Computed values

r2SCAN gives Ru2CuAl6 (C2/m) (at 5 GPa) a unit-cell edge length a of 8.874 angstrom, a lattice constant b of 3.105 angstrom, a unit-cell parameter c of 9.320 angstrom, a density of 5.898 g/cc, an average nearest-neighbor distance of 2.550 angstrom and a shortest Ru–neighbor distance in the first coordination shell of 2.553 angstrom.

r2SCAN gives Pd5Bi (Cmme, no. 67) a unit-cell edge length a of 5.732 angstrom, a lattice constant b of 7.895 angstrom, a unit-cell parameter c of 8.686 angstrom, a density of 12.52 g/cc and an average nearest-neighbor distance of 2.805 angstrom.

r2SCAN gives GaSe (I4/mmm, no. 139) a unit-cell edge length a of 3.938 angstrom, a unit-cell parameter c of 10.55 angstrom, a density of 6.038 g/cc, an average nearest-neighbor distance of 2.469 angstrom and a shortest interatomic distance involving Ga of 2.469 angstrom. Experimentally, GaSe (hexagonal) has a density of 5.03 g/cm³ (300 K).

r2SCAN gives AgCNS (C2/c) (-1% biaxial strain in the (100) plane) a unit-cell edge length a of 8.809 angstrom, a lattice constant b of 8.013 angstrom, a unit-cell parameter c of 8.062 angstrom, a density of 3.884 g/cc, an average nearest-neighbor distance of 1.526 angstrom and a shortest Ag–neighbor distance in the first coordination shell of 2.126 angstrom. In experiments on AgCNS (C2/c), a = 8.774, b = 7.972, c = 8.182 Å (X-ray diffraction, on the paper's own axes). In experiments on unstrained AgCNS (C2/c), the density is 3.746 g/cm³.

r2SCAN predicts that Ca3SnSe4 (P4/mmm, no. 123) has a unit-cell edge length a of 4.219 angstrom, a unit-cell parameter c of 11.98 angstrom, a density of 4.321 g/cc and an average nearest-neighbor distance of 2.978 angstrom.

r2SCAN predicts that ordered Zn0.4Cd0.6Se0.1S0.1Te0.8 (P1, no. 1) ((001)-plane biaxial strain: -0.5%) has a unit-cell edge length a of 7.614 angstrom, a lattice constant b of 8.812 angstrom, a unit-cell parameter c of 9.989 angstrom, a density of 5.612 g/cc, an average nearest-neighbor distance of 2.602 angstrom and a shortest S–neighbor distance in the first coordination shell of 2.348 angstrom.

r2SCAN gives WPd2NiGe2 (P-4m2) a unit-cell edge length a of 3.637 angstrom, a unit-cell parameter c of 6.757 angstrom, a density of 11.16 g/cc, an average nearest-neighbor distance of 2.487 angstrom, a shortest Ni–neighbor distance in the first coordination shell of 2.544 angstrom and a maximum first-shell Ni–neighbour separation r_max of 2.572 angstrom.

HSE06 predicts that ordered Hg0.4Zn0.6S (R3m, no. 160) (-2% [1-100] uniaxial strain) has a unit-cell edge length a of 3.910 angstrom, a unit-cell parameter c of 49.36 angstrom, a density of 5.693 g/cc, an average nearest-neighbor distance of 2.383 angstrom, a shortest S–neighbor distance in the first coordination shell of 2.332 angstrom and a maximum first-shell S–neighbour separation r_max of 2.530 angstrom.

r2SCAN gives ordered Cd0.5Hg0.5Se (P4/mmm, no. 123) a unit-cell edge length a of 4.042 angstrom, a unit-cell parameter c of 5.711 angstrom, a density of 8.380 g/cc and an average nearest-neighbor distance of 2.855 angstrom.

r2SCAN+D3(BJ) predicts that V2S5 (P21/m, no. 11) (+0.5% [010] uniaxial strain) has a unit-cell edge length a of 7.487 angstrom, a lattice constant b of 4.488 angstrom, a unit-cell parameter c of 8.353 angstrom, a density of 3.104 g/cc, an average nearest-neighbor distance of 2.154 angstrom and a shortest V–neighbor distance in the first coordination shell of 2.027 angstrom. As measured, unstrained V2S5 (phase not stated) has a density of 3 g/cm³ (specific gravity).

PBEsol gives Cs2NaLi2Br5 (P1) (+3% uniaxial strain along [100]) a unit-cell edge length a of 4.595 angstrom, a lattice constant b of 8.030 angstrom, a unit-cell parameter c of 10.02 angstrom, a density of 3.528 g/cc, an average nearest-neighbor distance of 2.801 angstrom and a shortest Cs–neighbor distance in the first coordination shell of 3.468 angstrom.

r2SCAN gives Na5CuN2 (I4/mmm, no. 139) (+0.5% [001] uniaxial strain) a unit-cell edge length a of 6.705 angstrom, a unit-cell parameter c of 8.206 angstrom, a density of 1.859 g/cc, an average nearest-neighbor distance of 2.165 angstrom, a shortest Na–neighbor distance in the first coordination shell of 2.254 angstrom and a maximum first-shell Na–neighbour separation r_max of 2.379 angstrom.

HSE06 gives Cs2GeCl5Br (I4mm, no. 107) (+1.5% [001] uniaxial strain) a unit-cell edge length a of 7.490 angstrom, a unit-cell parameter c of 10.63 angstrom, a density of 3.316 g/cc, an average nearest-neighbor distance of 2.646 angstrom, a shortest Cl–neighbor distance in the first coordination shell of 2.299 angstrom and a maximum first-shell Cl–neighbour separation r_max of 2.305 angstrom.

PBEsol gives Nb3Rh (Pm-3n, no. 223) a unit-cell edge length a of 5.104 angstrom, a density of 9.534 g/cc and an average nearest-neighbor distance of 2.627 angstrom. When Nb3Rh (Pm-3n) is measured, a = 5.115 Å (A15, quenched from 1000 C, X-ray diffraction).

PBEsol predicts that IrNi7 (Fm-3m, no. 225) has a unit-cell edge length a of 7.053 angstrom, a density of 11.42 g/cc and an average nearest-neighbor distance of 2.494 angstrom.

r2SCAN+D3(BJ) gives Ta2Sn3Te10 (P-3m1, no. 164) ((0001)-plane biaxial strain: +3%) a unit-cell edge length a of 4.079 angstrom, a unit-cell parameter c of 32.78 angstrom, a density of 7.009 g/cc, an average nearest-neighbor distance of 2.910 angstrom, a shortest Te–neighbor distance in the first coordination shell of 2.865 angstrom and a maximum first-shell Te–neighbour separation r_max of 2.942 angstrom.

r2SCAN predicts that ordered PdSe0.875S0.125 (P1, no. 1) (pressurized to 4.5 GPa) has a unit-cell edge length a of 6.634 angstrom, a lattice constant b of 6.682 angstrom, a unit-cell parameter c of 6.845 angstrom, a density of 7.860 g/cc, an average nearest-neighbor distance of 2.392 angstrom and a shortest Pd–neighbor distance in the first coordination shell of 2.322 angstrom.

r2SCAN predicts that CdMnSe2 (Cm) (-0.8% biaxial strain in the (001) plane) has a unit-cell edge length a of 7.266 angstrom, a lattice constant b of 4.225 angstrom, a unit-cell parameter c of 7.390 angstrom, a density of 5.041 g/cc, an average nearest-neighbor distance of 2.560 angstrom and a shortest Mn–neighbor distance in the first coordination shell of 2.534 angstrom.

r2SCAN+D3(BJ) gives Hf2TiSe6 (C2/m) a unit-cell edge length a of 13.85 angstrom, a lattice constant b of 3.685 angstrom, a unit-cell parameter c of 8.858 angstrom, a density of 6.735 g/cc, an average nearest-neighbor distance of 2.605 angstrom and a β angle of the conventional unit cell of 106.6 degrees.

HSE06+D3 gives SnF4 (C2/c, no. 15) (pressurized to 1 GPa) a unit-cell edge length a of 9.829 angstrom, a lattice constant b of 4.896 angstrom, a unit-cell parameter c of 4.872 angstrom, a density of 5.614 g/cc, an average nearest-neighbor distance of 2.070 angstrom and a shortest Sn–neighbor distance in the first coordination shell of 2.069 angstrom. Experimentally, SnF4 (tetragonal, I4/mmm) at ambient pressure has a density of 4.78 g/cm³.

HSE06 predicts that Ca5Bi2O2 (P4/mmm) (+2.4% biaxial strain in the (001) plane) has a unit-cell edge length a of 4.905 angstrom, a unit-cell parameter c of 9.418 angstrom, a density of 4.767 g/cc, an average nearest-neighbor distance of 2.595 angstrom, a shortest Ca–neighbor distance in the first coordination shell of 2.249 angstrom and a maximum first-shell Ca–neighbour separation r_max of 2.479 angstrom.

HSE06 predicts that FePSe (P21/c, no. 14) (+1.5% [001] uniaxial strain) has a unit-cell edge length a of 5.657 angstrom, a lattice constant b of 5.670 angstrom, a unit-cell parameter c of 5.807 angstrom, a density of 6.430 g/cc, an average nearest-neighbor distance of 2.288 angstrom and a shortest P–neighbor distance in the first coordination shell of 2.287 angstrom. Experimentally, unstrained FePSe (arsenopyrite type, P21/c) has a density of 6.2 g/cm³ (298 K, X-ray density).

PBEsol predicts that Fe6PtPd (Cm, no. 8) has a unit-cell edge length a of 10.39 angstrom, a lattice constant b of 7.338 angstrom, a unit-cell parameter c of 8.211 angstrom, a density of 10.68 g/cc, an average nearest-neighbor distance of 2.588 angstrom and a β angle of the conventional unit cell of 108.4 degrees.

PBEsol predicts that TiTe3 (P4/mmm, no. 123) ((110)-plane biaxial strain: +1%) has a unit-cell edge length a of 4.276 angstrom, a unit-cell parameter c of 6.113 angstrom, a density of 6.400 g/cc, an average nearest-neighbor distance of 3.005 angstrom, a shortest Te–neighbor distance in the first coordination shell of 3.005 angstrom and a maximum first-shell Te–neighbour separation r_max of 3.057 angstrom.

r2SCAN gives TaAlSi (P21/m, no. 11) a unit-cell edge length a of 8.676 angstrom, a lattice constant b of 3.638 angstrom, a unit-cell parameter c of 11.69 angstrom, a density of 8.499 g/cc, an average nearest-neighbor distance of 2.591 angstrom and a β angle of the conventional unit cell of 90.33 degrees.

r2SCAN gives PdCo2Ge2 (P4/mbm, no. 127) a unit-cell edge length a of 6.824 angstrom, a unit-cell parameter c of 2.720 angstrom, a density of 9.689 g/cc and an average nearest-neighbor distance of 2.440 angstrom.

r2SCAN gives LaAgIn5 (P4/mmm, no. 123) ((001)-plane biaxial strain: -0.75%) a unit-cell edge length a of 4.837 angstrom, a unit-cell parameter c of 7.681 angstrom, a density of 7.584 g/cc, an average nearest-neighbor distance of 3.004 angstrom, a shortest Ag–neighbor distance in the first coordination shell of 2.875 angstrom and a maximum first-shell Ag–neighbour separation r_max of 2.875 angstrom.

r2SCAN predicts that V6RhPd (Pm-3, no. 200) has a unit-cell edge length a of 4.762 angstrom, a density of 7.917 g/cc and an average nearest-neighbor distance of 2.437 angstrom.

r2SCAN gives ordered Sn0.2Si0.8 (I-4m2, no. 119) ((001)-plane biaxial strain: +1%) a unit-cell edge length a of 4.036 angstrom, a unit-cell parameter c of 28.22 angstrom, a density of 3.339 g/cc, an average nearest-neighbor distance of 2.431 angstrom, a shortest Sn–neighbor distance in the first coordination shell of 2.562 angstrom and a maximum first-shell Sn–neighbour separation r_max of 2.562 angstrom.

r2SCAN predicts that ordered Mg0.4Zn0.4Cd0.2Se0.8Te0.2 (Cm, no. 8) (ordered, space group Cm, 47% unlike pairs) has a unit-cell edge length a of 34.68 angstrom, a lattice constant b of 4.209 angstrom, a unit-cell parameter c of 7.308 angstrom, a density of 4.589 g/cc, an average nearest-neighbor distance of 2.535 angstrom and a β angle of the conventional unit cell of 93.96 degrees.

PBEsol predicts that Fe7InCN (F-43m, no. 216) has a unit-cell edge length a of 7.493 angstrom, a density of 8.395 g/cc and an average nearest-neighbor distance of 2.022 angstrom.

r2SCAN+rVV10 predicts that TiMo3S2Te6 (P3m1, no. 156) (pressurized to 3 GPa) has a unit-cell edge length a of 3.433 angstrom, a unit-cell parameter c of 26.45 angstrom, a density of 7.167 g/cc, an average nearest-neighbor distance of 2.622 angstrom, a shortest Te–neighbor distance in the first coordination shell of 2.693 angstrom and a maximum first-shell Te–neighbour separation r_max of 2.722 angstrom.